First-principles data

r2SCAN+rVV10 predicts that PdCl2 (space group Imma) has an energy of formation of -0.69 eV per atom. In the lab, PdCl2 (phase not stated) shows a formation enthalpy of -184 kJ/mol (298 K).
HSE06 predicts that K4Na2O3 (potassium sodium oxide) (space group C2/m, #12) has an energy of formation of -1.01 eV per atom.
r2SCAN+U predicts that Sr3Ca2Fe3O12 (strontium calcium iron oxide) (space group R3, #146) has an energy of formation of -2.27 eV per atom.
PBE gives the Ce-Cu-Al compound CeCuAl (space group P-62m, #189) an energy of formation of -0.33 eV per atom.
r2SCAN+rVV10 gives HfSnO3 (space group R-3c) an energy of formation of -2.66 eV per atom.
r2SCAN+rVV10 predicts that RuOCl2·2H2O (space group C2/m) has an energy of formation of -1.04 eV per atom.
r2SCAN predicts that SbSeI (antimony selenoiodide) (space group F-43m, #216) has an energy of formation of -0.34 eV per atom. Experiment gives SbSeI (Pnma) a formation enthalpy of -77.31 kJ/mol (powder, 298 K, electromotive force).
r2SCAN+rVV10 gives K2PtF4 (potassium platinum fluoride) (space group P4/mmm, #123) an energy of formation of -2.33 eV per atom.
PBE predicts that RbNbF6 (space group Cmcm) has an energy of formation of -3.17 eV per atom.
optB86b-vdW gives Cs2 Po1 (space group Pnma, #62) an energy of formation of -1.00 eV per atom.
r2SCAN predicts that As2 H8 P2 Si5 (space group C2, #5) has an energy of formation of -0.05 eV per atom.
r2SCAN+rVV10 predicts that 3R-copper aluminum oxide has an energy of formation of -2.33 eV per atom.
r2SCAN predicts that Na7Co2O8 (sodium cobalt oxide) (space group Pm, #6) has an energy of formation of -1.39 eV per atom.
r2SCAN+U+rVV10 gives Mn4AsCl5 (space group C2/m) an energy of formation of -1.23 eV per atom.
PBE predicts that Ca3Pr6Cu2Bi9 (space group P-3) has an energy of formation of -0.80 eV per atom.
r2SCAN predicts that HgCd2I6 (mercury cadmium iodide) (space group I-42m, #121) has an energy of formation of -0.59 eV per atom.